Compound & Symmetry & System & Theory & Remark & Result & experiment \\
\hline
ordered ThMg$_{1.5}$Cd$_{0.5}$ & P6$_3$/mmc, #194 & (11-20) face & r2SCAN+rVV10 & - & work function Φ 3.78 eV & - \\
alpha-Sn & Fd-3m & (211) surface & r2SCAN+rVV10 & - & work function Φ 4.11 eV & Sn (I41/amd): work function 4.39 eV (approximate, photoelectric threshold) \\
ZrNiGe & Pnma, #62 & - & r2SCAN & - & B$_0$ 163 GPa & - \\
Zr$_8$In & Cmcm, #63 & - & r2SCAN+rVV10 & - & formation energy from the elements -0.07 eV/atom & - \\
CdZnSi2P4 & I-4 & Cu on Zn's site & r2SCAN, against HSE06's band edges & - & donor ionisation energy (E$_C$ − E$_D$) 2.00 eV; E$_A$ − E$_V$ 0.67 eV; depth of the defect's deepest level from the nearer band edge 0.67 eV; defect emission peak energy 1.37 eV; classical carrier capture barrier ΔE$_b$ 4.94 eV & - \\
CdAlAsSe & Pmn2$_1$, #31 & - & HSE06 & - & calculated smallest direct band-gap energy E$_g$,dir 1.99 eV; calculated electronic band gap E$_g$ with SOC included 1.90 eV & - \\
Rb2TiO3 & Cmce & - & r2SCAN & - & mean atomic volume 19.9 A^3/atom & - \\
Mg3ZnSe4 & P-43m & (110) surface & r2SCAN+rVV10 & - & surface energy σ 0.61 J/m2 & - \\
sillenite-type bismuth silicon oxide & - & (110) face & r2SCAN & - & VBM depth below vacuum 5.56 eV & - \\
AcAu$_3$Si & I4mm, #107 & (112) face & RPBE & - & DFT-RPBE adsorption energy E$_{ads}$ of H -0.45 eV; OH adsorption energy (RPBE) -0.87 eV; ΔE_H* − ΔE_OH* from RPBE 0.42 eV & - \\
Ti4C3N & R-3m & (01-18) surface & r2SCAN & - & adsorption energy of intact NH$_3$ (r²SCAN) -0.80 eV & - \\
Ta$_2$Ni$_3$Ru$_3$ & P-6m2, #187 & - & r2SCAN & - & formation energy from the elements -0.24 eV/atom & - \\
InSbS$_2$ & R-3m, #166 & - & r2SCAN+rVV10 & - & formation energy from the elements -0.45 eV/atom & - \\
chalcopyrite CuGaTe2 & I-42d & - & HSE06 & - & calculated E$_g$ 1.39 eV & band gap 1.24 eV (chalcopyrite) \\
Ir3Si2 & P-3m1 & - & PBEsol & - & formation energy from the elements -0.65 eV/atom & - \\
powellite (calcium molybdate) & - & - & HSE06 with spin-orbit coupling where it matters, over all directions & - & electron band mass 2.60 m₀ & - \\
Sc6Os7Al16 & Fm-3m & - & r2SCAN+rVV10 & - & shear modulus of elasticity 87 GPa; modulus of elasticity 219 GPa & - \\
Sr$_{11}$CdV$_{24}$O$_{72}$ & Pm, #6 & - & r2SCAN & - & mass density 4.29 g/cm³; ΔE vs. competing phases 5 meV/atom; atomization energy per atom 5.90 eV/atom & - \\
TlGe$_3$SbTe$_5$ & R3m, #160 & (11-20) face & r2SCAN+rVV10 & a learned potential puts a cut that couldn't be used 0.15 J/m² lower & E$_{vac}$ − E$_{CBM}$ (semilocal DFT) 4.14 eV; semilocal IP 4.58 eV & - \\
Cu$_2$BeGeSe$_4$ & I-42m, #121 & - & r2SCAN & - & mass density 5.36 g/cm³; ΔE vs. competing phases 36 meV/atom; atomization energy per atom 3.63 eV/atom & - \\
CaMg2N2 & P-3m1 & - & HSE06 & - & calculated smallest direct band-gap energy E$_g$,dir 3.27 eV; mass density 2.97 g/cm³; ΔE vs. competing phases -46 meV/atom & band gap 3.25 eV (powder, optical reflectance) \\
Ti6AuSn & Pm-3 & (221) surface & r2SCAN & - & work function Φ 3.65 eV & - \\
Pb$_4$Sn$_{11}$MoTe$_{16}$ & I4/mmm, #139 & - & r2SCAN+rVV10 & - & mass density 6.96 g/cm³; atomization energy per atom 3.27 eV/atom & - \\
Tb$_2$PtZn & Fm-3m, #225 & (331) face & r2SCAN & - & work function Φ 3.25 eV & - \\
Mn$_2$Ru$_3$Al$_4$ & P-3m1, #164 & (10-11) face & r2SCAN & - & work function Φ 4.00 eV & - \\
LiZnP (lithium zinc phosphide) & F-43m, #216 & (111) face & r2SCAN & may be polar & surface energy σ 0.72 J/m2 & - \\
Pr$_2$CuGa$_7$ & P4mm, #99 & (113) face & r2SCAN & - & surface energy σ 0.92 J/m2 & - \\
BaF5In & #19 & - & r2SCAN & - & shear modulus of elasticity 30 GPa; modulus of elasticity 78 GPa & - \\
Y16C7NS8 & P-1 & - & HSE06 & - & formation energy from the elements -1.54 eV/atom & - \\
Cd3ZnTe4 & I-42m & - & r2SCAN+rVV10 & - & mass density 5.73 g/cm³; ΔE vs. competing phases 4 meV/atom; atomization energy per atom 2.46 eV/atom & - \\
Ga$_2$GeTe & P-4m2, #115 & - & r2SCAN+rVV10 & - & formation energy from the elements -0.21 eV/atom & - \\
Nb$_3$N & Pnma, #62 & - & r2SCAN & - & mean atomic volume 15.1 A^3/atom & - \\